First-principles data

Experiment gives Ba2ZnWO6 (Fm-3m) a volume of 13.37 Å³/atom (diffraction). We ran r²SCAN on cubic double perovskite Ba2ZnWO6 and found that its V/N is 13 Å3/atom.

When CsCl-type RhZn is calculated with r²SCAN, the V/N is 13 Å3/atom.